DFT-PBEsol predicts that rhombohedral SrScInSnO6 (R3, #146) has an incompressibility of 144 GPa.
hybrid DFT (HSE06) predicts that cubic ScRhZn4 (F-43m, #216) (+2.4% [001] uniaxial strain) has a theoretical electronic band gap of 0.43 eV.
PBEsol+DMFT predicts that trigonal KRhSe2 (P-3m1, #164) has a highest long-lived on-site d-electron moment in the paramagnetic (PM) phase of 0.000 μB and a maximum short-time (τ = 0) d-shell moment of 1.166 μB.
hybrid DFT (HSE06) predicts that rhombohedral YIn3GaN5 (R3m, #160) (in the ScIn3GaN5 lattice) has a softest optical mode frequency at q = 0 (negative if unstable) of 33.79 cm-1.
PET-OMat-S+D3(BJ) (machine-learned potential) predicts that trigonal Ba3SrNb2O9 (P-3m1, #164) has an average volume per atom of 16.0 Å3/atom. In experiments on Ba3SrNb2O9 (P63/mmc), the volume is 16.33 Å³/atom (diffraction).
PET-MAD-S 1.6 (machine-learned potential) predicts that W3GeSi2 (P4/mmm) has an elastic stiffness c44 of 136.2 GPa, a VRH Poisson's ratio of 0.346, a polycrystalline longitudinal elastic wave velocity v_l of 5.065 km s⁻¹, an aggregate shear-wave velocity V_S of 2.458 km s⁻¹ and an elastic-constant Debye temperature T_D of 338.8 K.
DFT-PBEsol predicts that AgCd2Ga (R3m) (on the lattice of AgZn2Ga) has a theoretical electronic band gap of 0.00 eV.
rVV10 gives hexagonal TeAsCl (P63mc, #186) (+1.2% [1-100] uniaxial strain) a softest optical mode frequency at q = 0 (negative if unstable) of 27.01 cm-1.